formula & symmetry & case & functional & remark & result & observed \\
\hline
InGa3Al2N6 & No. 8 & Ge_Ga center (site 3 of 3), 16.7% Ge substitution & RPBE & - & calculated largest energy gap near the Fermi level 1.612 eV; calculated E_gap (HOMO-LUMO) 0.000 eV & - \\
GaAl2B2N5 & No. 160 & C_N center (site 3 of 5), 20% C substitution & vdW-DF-cx & doubtful & calculated largest energy gap near the Fermi level 0.824 eV & - \\
ordered W0.5Mo0.5Se1.5Te0.5 & No. 156 & neutral Se_Te center, 24 atoms/cell & HSEsol & - & calculated largest energy gap near the Fermi level 1.288 eV; calculated E_gap (HOMO-LUMO) 1.288 eV & - \\
LiHS (lithium hydrosulfide) & No. 40 & Pb_Li center, substituted fraction x = 1/16 & r2SCAN+rVV10 & - & calculated largest energy gap near the Fermi level 2.099 eV; calculated E_gap (HOMO-LUMO) 0.834 eV & - \\
ordered Mg0.5Zn0.5O & No. 115 & neutral V_Zn center, 32 atoms/cell & HSE06 hybrid DFT & - & calculated largest energy gap near the Fermi level 2.704 eV; calculated E_gap (HOMO-LUMO) 0.000 eV; cell spin magnetic moment 2 Bohr magnetons; maximum local spin moment 0.379 Bohr magnetons & Mg0.5Zn0.5O (alloy, P63mc): band gap = 4.5 eV (film) \\
ordered LiTa0.5Nb0.5O3 & No. 146 & Mn_Li center (site 1 of 2), substituted fraction x = 1/8 & PBE+U & doubtful: the moment doesn't fit the electron count, so bands are partly filled on this k-mesh & calculated largest energy gap near the Fermi level 2.226 eV; calculated E_gap (HOMO-LUMO) 0.000 eV & - \\
YPb2TaO6 & Amm2 & neutral Pb vacancy, 30-atom cell & HSE06@PBE & - & calculated largest energy gap near the Fermi level 2.752 eV; calculated E_gap (HOMO-LUMO) 1.547 eV & - \\
ordered ZrS1.5Se0.5 & No. 156 & - & HSE03 & - & calculated largest energy gap near the Fermi level 0.932 eV; calculated E_gap (HOMO-LUMO) 0.932 eV & - \\